Simulation summary

HSE06 run on beta-MoSi2 [P6222] finished: theoretical min. direct gap = 1.132 eV
HSE06@PBE run on CsCl-type CsI [Pm-3m, No. 221], (110)-oriented surface, 16.5 Å film finished: theoretical min. direct gap = 4.234 eV [expt.: bulk CsI (Pm-3m): band gap = 6.2 eV]